Computed values

Sc3UCo6Ge2 (space group P3m1) / r2SCAN / unit cell dimension a 5.047 angstrom / lattice constant c 7.566 angstrom / ρ 8.672 g/cc / mean NN distance 2.502 angstrom / minimum first-shell distance around Co 2.363 angstrom / longest Co bond length in the first coordination shell 2.946 angstrom
CrB-type YGe / r2SCAN / unit cell dimension a 4.280 angstrom / b 10.73 angstrom / lattice constant c 3.958 angstrom / ρ 5.900 g/cc / mean NN distance 2.829 angstrom; vs lab value: a = 4.262, b = 10.694, c = 3.941 Å (powder, diffraction, on the paper's own axes)
NiAs-type BeSe, under 6 GPa / HSE06 / unit cell dimension a 3.430 angstrom / lattice constant c 5.418 angstrom / ρ 5.292 g/cc / mean NN distance 2.399 angstrom / minimum first-shell distance around Se 2.399 angstrom / longest Se bond length in the first coordination shell 2.399 angstrom; vs lab value: BeSe (sphalerite, F-43m) at ambient pressure: density 4.315 g/cm³
ordered Sn0.25Ge0.75 (space group #156) / r2SCAN / unit cell dimension a 4.149 angstrom / lattice constant c 13.84 angstrom / ρ 5.420 g/cc / mean NN distance 2.528 angstrom
Sc2In2Al3N7 (space group #8), ε_[010] = -1.6%, uniaxial / r2SCAN / unit cell dimension a 9.820 angstrom / b 4.367 angstrom / lattice constant c 6.937 angstrom / ρ 5.629 g/cc / mean NN distance 2.074 angstrom / minimum first-shell distance around Sc 2.158 angstrom
GaAl2B2P4N (space group #44) / r2SCAN / unit cell dimension a 3.446 angstrom / b 17.28 angstrom / lattice constant c 4.956 angstrom / ρ 3.188 g/cc / mean NN distance 1.962 angstrom
Y3InN2 (space group #194), under 16 GPa / r2SCAN / unit cell dimension a 3.370 angstrom / lattice constant c 20.58 angstrom / ρ 6.719 g/cc / mean NN distance 2.470 angstrom / minimum first-shell distance around N 2.318 angstrom / longest N bond length in the first coordination shell 2.407 angstrom
CoNi5 (space group #10), +0.5% equibiaxial strain in (100) / PBEsol / unit cell dimension a 4.231 angstrom / b 2.452 angstrom / lattice constant c 6.032 angstrom / ρ 9.350 g/cc / mean NN distance 2.441 angstrom / minimum first-shell distance around Co 2.443 angstrom
Na6Si2O7 (space group #13), +1% equibiaxial strain in (001) / r2SCAN / unit cell dimension a 8.403 angstrom / b 5.280 angstrom / lattice constant c 10.04 angstrom / ρ 2.619 g/cc / mean NN distance 1.875 angstrom / minimum first-shell distance around Na 2.202 angstrom
Co2Pt (space group #63), parallel magnetic moments / PBEsol / unit cell dimension a 7.855 angstrom / b 4.455 angstrom / lattice constant c 4.146 angstrom / ρ 14.33 g/cc / mean NN distance 2.519 angstrom
Hf2InP (space group #194) / r2SCAN / unit cell dimension a 3.547 angstrom / lattice constant c 15.04 angstrom / ρ 10.19 g/cc / mean NN distance 2.655 angstrom / minimum first-shell distance around In 3.083 angstrom / longest In bond length in the first coordination shell 3.083 angstrom
AgGaSe2O8 (space group #12), ε_[001] = +1.2%, uniaxial / HSE06 / unit cell dimension a 8.299 angstrom / b 5.390 angstrom / lattice constant c 7.685 angstrom / ρ 4.480 g/cc / mean NN distance 1.717 angstrom / minimum first-shell distance around Ga 1.935 angstrom
Ti6Co5Ir (space group #71), ε_[010] = -2%, uniaxial / PBEsol / unit cell dimension a 4.237 angstrom / b 5.816 angstrom / lattice constant c 12.69 angstrom / ρ 8.219 g/cc / mean NN distance 2.545 angstrom / minimum first-shell distance around Ir 2.595 angstrom
Fr5BrClI3 (space group #1), Cm-type order, 42% pairs of dissimilar atoms / r2SCAN / unit cell dimension a 5.408 angstrom / b 9.421 angstrom / lattice constant c 12.13 angstrom / ρ 4.740 g/cc / mean NN distance 3.751 angstrom
MgGeAs2 (space group I-42d), at 0.5 GPa / HSE06 / unit cell dimension a 5.941 angstrom / lattice constant c 11.07 angstrom / ρ 4.196 g/cc / mean NN distance 2.474 angstrom / minimum first-shell distance around As 2.430 angstrom / longest As bond length in the first coordination shell 2.607 angstrom
Cr5B3 (space group #140), +1.5% equibiaxial strain in (001) / r2SCAN / unit cell dimension a 5.491 angstrom / lattice constant c 9.773 angstrom / ρ 6.591 g/cc / mean NN distance 2.093 angstrom / minimum first-shell distance around B 1.829 angstrom / longest B bond length in the first coordination shell 2.443 angstrom; vs lab value: unstrained Cr5B3 (I4/mcm): a = 5.478, c = 10.092 Å (powder, X-ray diffraction)
Ta3W2Mo3 (space group #71), ε_[010] = +1.6%, uniaxial / r2SCAN / unit cell dimension a 3.194 angstrom / b 4.597 angstrom / lattice constant c 18.07 angstrom / ρ 15.00 g/cc / mean NN distance 2.726 angstrom / minimum first-shell distance around W 2.684 angstrom
Cd5MgSe4Te2 (space group #156), ε_[11-20] = +0.8%, uniaxial / HSE06 / unit cell dimension a 4.425 angstrom / lattice constant c 21.58 angstrom / ρ 5.223 g/cc / mean NN distance 2.681 angstrom / minimum first-shell distance around Se 2.577 angstrom / longest Se bond length in the first coordination shell 2.693 angstrom
HfTi3C3Si (space group #160), ε_[0001] = +1%, uniaxial / r2SCAN / unit cell dimension a 3.135 angstrom / lattice constant c 34.83 angstrom / ρ 6.487 g/cc / mean NN distance 2.219 angstrom / minimum first-shell distance around Ti 2.101 angstrom / longest Ti bond length in the first coordination shell 2.251 angstrom
PX-phase PbTiO3, under 20 GPa / r2SCAN / unit cell dimension a 11.37 angstrom / lattice constant c 3.764 angstrom / ρ 8.273 g/cc / mean NN distance 1.890 angstrom / minimum first-shell distance around O 1.759 angstrom / longest O bond length in the first coordination shell 1.930 angstrom; vs lab value: PbTiO3 (I4/m) at ambient pressure: a = 12.385, c = 3.82 Å (293 K, synchrotron powder diffraction); PbTiO3 (P4mm) at ambient pressure: density 7.9 g/cm³ (single crystal)
BaSr2RuSb2O6 (space group #156), +3% equibiaxial strain in (0001) / r2SCAN / unit cell dimension a 5.880 angstrom / lattice constant c 6.692 angstrom / ρ 6.242 g/cc / mean NN distance 2.219 angstrom / minimum first-shell distance around Sb 2.037 angstrom / longest Sb bond length in the first coordination shell 2.061 angstrom
HfTi2Pt4Sb4 (space group #40) / HSE06 / unit cell dimension a 8.802 angstrom / b 8.800 angstrom / lattice constant c 12.23 angstrom / ρ 10.80 g/cc / mean NN distance 2.622 angstrom
Ca2NbN3 (space group #15), -2% equibiaxial strain in (010) / r2SCAN / unit cell dimension a 5.794 angstrom / b 10.79 angstrom / lattice constant c 11.79 angstrom / ρ 3.887 g/cc / mean NN distance 2.065 angstrom / minimum first-shell distance around Nb 1.868 angstrom
La4NiPt3Sn2 (space group #8) / r2SCAN / unit cell dimension a 8.622 angstrom / b 7.732 angstrom / lattice constant c 7.711 angstrom / ρ 9.668 g/cc / mean NN distance 2.825 angstrom / β (conventional cell) 106.2 degrees
CoFeBi2O8 (space group #65), +0.75% equibiaxial strain in (100) / r2SCAN / unit cell dimension a 6.485 angstrom / b 6.580 angstrom / lattice constant c 6.618 angstrom / ρ 7.769 g/cc / mean NN distance 1.931 angstrom / minimum first-shell distance around Bi 2.130 angstrom
Ni2AgCu5 (space group #25), ε_[100] = -2%, uniaxial / r2SCAN / unit cell dimension a 2.547 angstrom / b 3.547 angstrom / lattice constant c 10.47 angstrom / ρ 9.535 g/cc / mean NN distance 2.488 angstrom / minimum first-shell distance around Ag 2.547 angstrom